Simulation summary

PBEsol gives Mg3Al2O6 (R3m) (-0.8% biaxial strain in the (0001) plane) a lattice strain Δd/d_0 of the (0001) planes of 0.522 %.
MACE-MPA-0 (machine-learned potential) predicts that SnZnSSe (R3m) (remark: doubtful: it relaxed to a cell whose proportions differ from the given one's by over 8%) has a compression modulus of 18 GPa.
HSE06@PBE gives a sheet of ordered W0.75Mo0.25Te2 a calculated band-gap energy of 1.63 eV.
PET-OMAD-S+D3(BJ) (machine-learned potential) predicts that Re3S4Cl (P-1) ((001)-plane biaxial strain: -1.5%) has an average volume per atom of 18.4 A^3/atom.
PBE gives ordered InHf0.5Zr0.5Si (P-3m1) (external pressure of 4 GPa) an average volume per atom of 18.8 A^3/atom.
PBE gives Zr2CoCu (Pm) (-1.5% uniaxial strain parallel to [001]) an average DOS within approximately ±0.2 eV of the Fermi level of 0.868 states/eV per atom and an average Fermi velocity of 2.322 10⁵ m/s.
PBE gives Zr3Ge3N8 (Imm2) a first-shell Zr bond distance (max.) of 2.284 angstrom.
PBE gives Ti3NbCo8 (R3m) an average DOS within approximately ±0.4 eV of the Fermi level of 1.397 states/eV per atom.
optB88-vdW predicts that Ba3HfSn2O9 (P4/mmm) ((001)-plane biaxial strain: -1%) has an average volume per atom of 14.6 A^3/atom.
MACE-MPA-0 (machine-learned potential) gives Ca2TiRuO6 (P4/mmm) a lowest optical-branch frequency at the BZ center (negative for an imaginary mode) of -94.10 cm^-1.
GFN1-xTB (tight binding) gives ordered Ge0.25Si0.75 (R3m) (external pressure of 1 GPa) (remark: without LO-TO splitting) a highest phonon wavenumber at q = 0 (without LO–TO splitting) of 453 cm^-1. In experiments on Ge0.25Si0.75 (diamond-type random alloy, Fd-3m), the highest zone-centre phonon is 502 cm⁻¹ (film, 300 K, Raman scattering).
PBE predicts that AgFeOS (R3m) has a net magnetic moment μ of 0.62 μ_B/atom.
PET-OMat-S (machine-learned potential) gives NbTa3Si4 (Pmm2) a Hill-averaged shear modulus G_H of 54.91 GPa and a Hill-averaged Young's modulus of 148.9 GPa.
PBE predicts that PdCo3GeSi3 (R3) ((0001)-plane biaxial strain: -1%) has a lattice strain Δd/d_0 of the (0001) planes of 0.888 %.
SevenNet-0 (machine-learned potential) gives MnFePd (P3m1) an average volume per atom of 12.7 A^3/atom.
PBE+D3(BJ) gives BiSbAs2O10 (P-1) (remark: doubtful: it includes the strain energy of another functional's geometry) a ΔE_f of -1.07 eV/atom.
PBE predicts that Tl3AsSe2S (Cm) (+0.8% uniaxial strain along [001]) (remark: without LO-TO splitting) has a highest phonon wavenumber at q = 0 (without LO–TO splitting) of 325 cm^-1.
optB88-vdW predicts that CsKHCl (P4mm) (+2.4% uniaxial strain parallel to [001]) has an average volume per atom of 33.5 A^3/atom.
GFN1-xTB (tight binding) predicts that ordered Mo0.75W0.25Se2 (Imm2) ((010)-plane biaxial strain: +3.6%) has a m_h* (harmonic average over directions) of 0.897 m₀, a strain energy per atom of 24.63 meV atom⁻¹ and a mean in-plane stress (negative in compression) of 5.273 GPa.
PET-OMat-S+D3(BJ) (machine-learned potential) gives ZrSiTe (P4/nmm) (+1% (100) biaxial strain, out-of-plane dimension fixed) (remark: without LO-TO splitting) a highest phonon wavenumber at q = 0 (without LO–TO splitting) of 338 cm^-1.
MACE-MPA-0 (machine-learned potential) predicts that ordered Na0.5Li0.5NbO3 (R3) ((0001)-plane biaxial strain: +1.5%) has an average volume per atom of 12.3 A^3/atom.
MACE-MPA-0 (machine-learned potential) predicts that FeCoPt (I4mm) has a compression modulus of 197 GPa.
PBEsol predicts that Ga5AlP6 (P31m) has a ΔE_f of -0.43 eV/atom.
PBE+D3(BJ) predicts that Mo4SSe7 (Cm) (+2.4% biaxial strain in the (100) plane) has a first-shell Mo bond distance (max.) of 2.554 angstrom and a lattice strain Δd/d_0 of the (100) planes of -0.944 %.
LDA gives LiIn (Pm-3m) an average Fermi velocity of 12.49 10⁵ m/s and an energy per atom referenced to the Fd-3m structure of -6.46 meV atom⁻¹.
PET-MAD-S 1.6 (machine-learned potential) gives CuZnAlSb2 (Pmmm) a ΔE_f of 0.24 eV/atom.
PBE predicts that MoCo3GeSi3 (R3) (at 6 GPa) has an average DOS within approximately ±0.2 eV of the Fermi level of 0.754 states/eV per atom.
PBEsol gives ordered SnGe1.5Si0.5N4 (C2/m) (+1.6% uniaxial strain parallel to [100]) a first-shell Si bond distance (max.) of 1.980 angstrom and an avg. transverse strain ε_T of -0.322 %.
r2SCAN gives NiCo2O4 (Fd-3m) an average DOS within approximately ±0.4 eV of the Fermi level of 0.409 states/eV per atom, a spin polarization ratio near the Fermi energy of -99.22 % and a highest spin magnetic moment among all atomic sites of 1.504 μ_B.
PET-OMAD-S (machine-learned potential) gives L10 TiRh (-3% (110) biaxial strain, out-of-plane dimension fixed) a strain energy per atom of 36.46 meV atom⁻¹ and a mean in-plane stress (negative in compression) of -14.52 GPa.
r2SCAN predicts that SnSi11 (C2) (on the lattice of GeSi11) (remark: doubtful) has a CBM effective mass of 0.27 m₀.
rev-vdW-DF2 predicts that TiWZn6 (P4/mmm) ((001)-plane biaxial strain: +3%) has an average DOS within approximately ±0.2 eV of the Fermi level of 0.381 states/eV per atom.